First-principles data

Formula, Space group, Case, Theory, Remark, Result, observed
BeZnS2, Pmc2_1, -, PET-OMat-S+D3(BJ) (machine-learned potential), -, formation energy from the elements -0.99 eV/atom, -
delafossite AgAlO2, R-3m, -, DFT-HSE06, -, cell volume per atom 11.0 Å^3/atom, AgAlO2 (P63/mmc): volume = 11.09 Å³/atom (diffraction)
Cu2ZrP2, P-3m1, -, DFT-PBEsol, -, density of states within about 0.2 eV of the Fermi energy 0.148 states/eV per atom, -
ZrIrGe, P-6m2, -, vdW-DF-cx, without LO-TO splitting, maximum zone-center phonon frequency (no LO-TO splitting) 242 cm⁻¹, -
InGaSTe2, Cc, -, DFT-PBEsol, -, cell volume per atom 30.4 Å^3/atom, -
InAlTe3, P2_1/m, -, MACE-MPA-0+D3(BJ) (machine-learned potential), -, frequency of the lowest Γ-point optical mode (negative values denote imaginary frequencies) 27.23 cm⁻¹, -
3R-MoS2, R3m, "+3% uniaxial strain along [11-20], other dimensions held", DFT (LDA), -, calculated smallest direct gap 1.648 eV, -
MgCu2SiSeTe3, Cm, -, DFT (LDA), -, calculated smallest direct gap 0.540 eV, -
Ta4WC2N3, P3m1, -, SevenNet-0 (machine-learned potential), -, Voigt–Reuss–Hill shear modulus 111.3 GPa; Young's modulus (Voigt–Reuss–Hill average) 294.0 GPa; single-crystal elastic constant C11 414.1 GPa; single-crystal elastic constant C12 166.8 GPa; single-crystal elastic constant C13 181.3 GPa; single-crystal elastic constant C33 622.4 GPa, -
ordered PbZn2S2.5Se0.5, R3m, same cell size and shape as Hg2Zn4S5Se, DFT-PBEsol, without LO-TO splitting, maximum zone-center phonon frequency (no LO-TO splitting) 381 cm⁻¹, -
Cr2FeAl, Pmmm, +2.4% (001) biaxial strain, DFT-r2SCAN, -, density of states within about 0.2 eV of the Fermi energy 0.626 states/eV per atom; average electron speed at the Fermi level 2.593 10⁵ m/s; spin polarization around the Fermi energy -62.69 %; highest spin moment of any atom 2.776 μB; ΔE vs. the undeformed cell 19.19 meV per atom; average in-plane stress (σxx + σyy)/2 (tensile > 0) 1.777 GPa, -
ordered Ge0.75Si0.25O2, R-3, -, DFT-r2SCAN, -, cell volume per atom 8.3 Å^3/atom, -
Y2ZnIn, I4/mmm, -, DFT-r2SCAN, -, density of states within about 0.4 eV of the Fermi energy 0.612 states/eV per atom, -
ordered CdSe0.25S0.75, Amm2, -, DFT-r2SCAN, -, calculated electronic band gap 1.49 eV, -
YRh2NiB, P4/mmm, "uniaxial ε_[100] = +2%, ε⊥ = 0", DFT-r2SCAN, -, "density of states within about 0.2 eV of the Fermi energy 0.062 states/eV per atom; ΔE vs. the undeformed cell 5.669 meV per atom; σ (uniaxial, tension positive) 6.363 GPa", -
ordered CuIn0.5Ga0.5W2O8, C2, -, MACE-MPA-0 (machine-learned potential), -, incompressibility 121 GPa, -